According to r²SCAN, CeCoIn5 (P4/mmm, No. 123) has a spin moment per Ce atom of 0.98 μB and a spin moment per Co atom of 1.06 μB.
According to rVV10, CuLa3O2S3 (Pnma, No. 62) has an E_f of -2.5 eV atom⁻¹.
According to rVV10, C2CoLu (Amm2, No. 38) has a longitudinal sound speed cl of 5.70 km s⁻¹, a speed of sound (shear) of 3.22 km s⁻¹ and a characteristic Debye temperature Θ of 465 K. When C2CoLu (Amm2) is measured, the Debye temperature is 444 K (orthorhombic CeNiC2-type, calorimetric, low temperature specific heat).
At the LAK level, CaV2O6 (calcium metavanadate) (C2/m, No. 12) shows a lattice parameter a of 9.996 angstrom, a lattice constant b of 3.657 angstrom, a lattice constant c of 7.148 angstrom and a lattice angle β of 104.11 degrees. When it is measured, a = 10.049, b = 3.671, c = 7.033 Å (powder XRD, on the paper's own axes).
According to HISS, Ga2GeS6Sn (Fdd2, No. 43) (geometry: r2SCAN-rVV10) has a theoretical min. direct gap of 2.60 eV.
At the optB88-vdW level, strontianite (SrCO3) (Pnma) shows a compression modulus of 65 GPa. Experimentally, it has a bulk modulus of 59 GPa (strontianite (aragonite type), single crystal, 298 K, adiabatic, aggregate from single-crystal stiffnesses, Brillouin spectroscopy).
At the AM05 level, L12 Cu3Pd shows an E_f of -0.1 eV atom⁻¹.
At the revTPSS level, tetragonal pentatantalum trisilicide shows an E_f of -0.7 eV atom⁻¹. Measurements on Ta5Si3 (I4/mcm) find a formation enthalpy of -335 kJ/mol (298 K).
At the r²SCANh level, chiolite Al3F14Na5 shows a lattice parameter a of 6.938 angstrom and a lattice constant c of 10.351 angstrom. Measurements on Al3F14Na5 (P4/mnc) find a = 7, c = 10.39 Å (chiolite, powder, 298 K, X-ray diffraction).
At the r²SCANh level, double perovskite NbO6Sr2Yb shows a theoretical Eg of 3.6 eV.
According to r²SCAN0, rock-salt europium(II) telluride has a theoretical min. direct gap of 2.87 eV.
At the revTPSS level, Ni3S2 (trinickel disulfide) (R32, No. 155) shows a longitudinal sound speed cl of 6.03 km s⁻¹, a speed of sound (shear) of 3.15 km s⁻¹ and a characteristic Debye temperature Θ of 444 K.
According to GGA-PBEsol, skutterudite cobalt triantimonide has a compression modulus of 97 GPa. Measurements on it find a bulk modulus of 93 GPa (skutterudite).
At the BLYP level, Ba6Ge25 clathrate shows a volume of 29 Å³ per atom.
According to r²SCAN+rVV10 with independent particles and HSE06's gap, where absorption reaches 1 per μm, GeIn2Li2Se6 (Cc, No. 9) (geometry: r2SCAN-rVV10) has a theoretical Eg (optical) of 2.73 eV. Experimentally, it has a band gap of 2.3 eV.
According to MACE-MPA-0 (a learned potential that was trained on PBE), at its own relaxed structure and not DFT's, Zn3As2 (zinc arsenide) (P42/nmc, No. 137) has a volume of 21 Å³ per atom. In the lab, it shows a volume of 20.33 Å³/atom (diffraction).